At the SevenNet-0 (machine-learned potential) level, NaH6SO6F (space group R3) shows an elastic constant C$_{44}$ of 15.16 GPa.
At the DFT-PBEsol level, MgTe (space group F-43m, no. 216) shows a static k value of 8. In experiments on MgTe (β, wurtzite, P63mc), the static permittivity is 6.1.
At the vdW-DF-cx level, CdHgPBr (space group Pmm2, no. 25) (remark: doubtful) shows a m$_h$* (harmonic average over directions) of 0.469 m_0.
According to DFT (LDA), 1T-TiSe$_2$ has a volume of 20 Å3/atom. In the lab, TiSe2 (P-3m1) shows a volume of 21.60 Å³/atom (diffraction).
According to LAK, In$_3$Al$_2$NSb$_4$ (space group R3m, no. 160) (remark: doubtful: it includes the strain energy of another functional's geometry) has an E$_{form}$ of 0.1 eV atom⁻¹.
At the DFT-PBE level, LaNbO$_4$ (space group C2/c, no. 15) (on the lattice of YNbO4) shows a mean distance to the closest neighbouring atom of 1.955 Å and an average La-site bond length (8 nearest neighbors) of 2.410 Å.
At the PBE+D3(BJ) level, KAgSnF$_6$ (space group F-43m, no. 216) shows a ν$_H$ of 0.416, a longitudinal acoustic velocity (polycrystalline average) of 3.556 km/s, a transverse sound velocity v$_t$ of the polycrystalline aggregate of 1.351 km/s and an elastic Debye temperature θ$_D$ of 170.1 K.
According to rigid-ion Morse (force field), MgZn3O4 (space group P3m1) (+2% biaxial strain in the (0001) plane, other dimensions held) has a total energy per atom referenced to zero strain of 9.192 meV atom⁻¹ and a mean in-plane stress σ$_∥$ (positive = tensile) of 5.990 GPa.
At the DFT-PBEsol level, Pt$_5$Pd$_2$NiSi$_8$ (space group Pm, no. 6) (+2.4% uniaxial strain along [010]) shows an electronic DOS in a window of about ±0.4 eV centered on the Fermi energy of 0.274 states/eV per atom.
At the PET-OMat-S+D3(BJ) (machine-learned potential) level, Zn$_2$GeHfO$_6$ (space group R3, no. 146) (+0.8% biaxial strain in the (0001) plane) shows a total energy per atom referenced to zero strain of 1.595 meV atom⁻¹ and a mean in-plane stress σ$_∥$ (positive = tensile) of 2.949 GPa.
According to DFT (r2SCAN), Hf5C2N3 (space group R-3m) has a theoretical density of 13.39 g/cm^3, a mean distance to the closest neighbouring atom of 2.265 Å, a cell parameter a of 3.229 Å, a c-axis length of 39.49 Å and an average Hf-site bond length (6 nearest neighbors) of 2.282 Å.
At the DFT-PBEsol level, MnTe (space group Fm-3m, no. 225) (remark: not the ground state) shows an electronic DOS in a window of about ±0.2 eV centered on the Fermi energy of 0.743 states/eV per atom, a mean carrier speed at the Fermi energy of 5.184 10⁵ m/s, a spin polarization P close to the Fermi level of -37.48 % and a largest on-site spin moment of 3.893 μ_B. In the lab, MnTe (NiAs type, P63/mmc) shows an ordered moment of 5 μB (for Mn).